RbAs (Cmcm), on the lattice of CsAs
functional: TASK
density of states within about 0.2 eV of the Fermi level: 0.442 states/eV per atom

Sn₂AsI (R-3m, No. 166), fixed Pb₂AsI cell
functional: r²SCAN
density of states within about 0.2 eV of the Fermi level: 0.082 states/eV per atom

KLaSn₂O₆ (C2/m, No. 12), fixed KLaTi₂O₆ cell
functional: r²SCAN
remark: without LO-TO splitting
top optical phonon: 841 cm-1

TiAg3S4 (P-43m), on the lattice of TiAg3Se4
functional: r²SCAN
mean distance to the nearest neighbour: 2.399 Å
mean distance from the S site to its 4 nearest neighbours: 2.509 Å

Rh₃Co₂ (I4/mmm, No. 139)
functional: GGA-PBEsol
density of states within about 0.4 eV of the Fermi level: 1.505 states/eV per atom
spin polarisation near the Fermi level: -2.91 %
largest spin moment on one atom: 1.462 μB

CoSn2 (Fm-3m)
functional: r²SCAN
volume: 19.3 Å³/atom
experiment: CoSn2 (I4/mcm): volume 18.42 Å³/atom (diffraction)

PbHgS₂ (P3m1, No. 156), fixed CdHgS₂ cell
functional: HSE12
theoretical smallest direct gap: 1.699 eV

MgLuAlO₄ (Imma, No. 74), uniaxial [010] strain of +2%
functional: r2SCAN+D3(BJ)-ATM
mean electronic relative permittivity: 3.354
long-wavelength refractive index (mean over directions): 1.831

Cs2PuBr6 (P-3m1)
functional: GGA-PBEsol
energy of formation: -1.78 eV/atom
experiment: Cs2PuBr6 (Fm-3m): formation enthalpy -1697.4 kJ/mol, or -1.9547 eV/atom (single crystal, 298.15 K)

LaPtAuIn (R3m, No. 160)
functional: r2SCAN+SOC
density of states within about 0.2 eV of the Fermi level: 0.521 states/eV per atom
mean Fermi velocity: 5.936 10⁵ m/s

GaB₂As₂Sb (P3m1, No. 156)
functional: GGA-PBEsol
hole mass (harmonic mean over directions): 0.171 m_e
shear modulus (Hill average): 69.49 GPa
Young's modulus (Hill average): 167.8 GPa
elastic constant C11: 191.9 GPa
elastic constant C12: 45.26 GPa

Hf2RuRh (Fm-3m)
functional: HSE06
remark: without LO-TO splitting
top optical phonon: 169 cm-1

Ca₃FeNb₂O₉ (P-3m1, No. 164)
functional: GGA-PBEsol
remark: doubtful
density of states within about 0.4 eV of the Fermi level: 0.160 states/eV per atom
spin polarisation near the Fermi level: -86.22 %
largest spin moment on one atom: 3.567 μB

CuIn (P6/mmm, No. 191)
functional: r2SCAN+D3(BJ)-ATM
energy of formation: -0.04 eV/atom

TiSnPtSe₆ (P312, No. 149), under an applied pressure of 3 GPa
functional: SCAN+rVV10
theoretical band gap: 0.00 eV

3R-MoS₂ (R3m, No. 160), uniaxial [11-20] strain of +3%
functional: LDA
energy relative to the unstrained cell: 9.511 meV/atom
uniaxial stress, positive in tension: 5.928 GPa